DFT results

Zn2InAlO5 in P63/mmc (+1% biaxial strain parallel to (0001)) was studied in PBEsol, where its static dielectric constant ε_0 equals 10.4.

Within PBEsol, InGa3AlP5 in R3m (+1.5% biaxial strain parallel to (0001)) (remark: doubtful) is found to have a static dielectric constant ε_0 of 12.8.

MgZnSe2 in P63mc was studied in PBE, where its static dielectric constant ε_0 equals 9.1.

Within PBE, half-Heusler HfNiSi (pressure: 4 GPa) (remark: doubtful) is found to have a static dielectric constant ε_0 of 23.9.

Within PBEsol, AlBN2 in P3m1 (under biaxial strain of -2.4% in the (0001) plane, other dimensions fixed) is found to have a static dielectric constant ε_0 of 9.5.

ScGaN2 in R-3m was studied in PBE, where its static dielectric constant ε_0 equals 52.9.

Within PBEsol, zinc-blende ZnS in F-43m ([001]–[110] shear strain: +2.25%) is found to have a static dielectric constant ε_0 of 9.0. Experimentally, unstrained ZnS (F-43m) has a static permittivity of 8.9 (300 K, oscillator fit to infrared reflectivity).

tetragonal PbTiO3 (+1.6% [110] uniaxial strain) was studied in PBEsol, where its static dielectric constant ε_0 equals 134.6. In the lab, unstrained PbTiO3 (perovskite, P4mm) shows a static permittivity of 200 (approximate value).